crystal & symmetry & experiment & method & result \\
\hline
ZrTe2Se & P21/m, no. 11 & - & r2SCAN+rVV10 & mean atomic volume 28.0 Å³ per atom \\
H|Ge4Si2|Br with 20×10¹² holes per cm² & - & - & VASP (PBE, rigid bands) & Stark shift ΔE_g 152 meV; capacitance-equivalent oxide thickness 1.82 nm \\
PrMg2 & I4/mmm & PrMg2 (Fd-3m): volume 27.33 Å³/atom (diffraction) & DFT (r2SCAN) & mean atomic volume 27.4 Å³ per atom \\
DyThAsS2 & Pnma, no. 62 & - & DFT (r2SCAN) & ΔH_f -2.03 eV per atom \\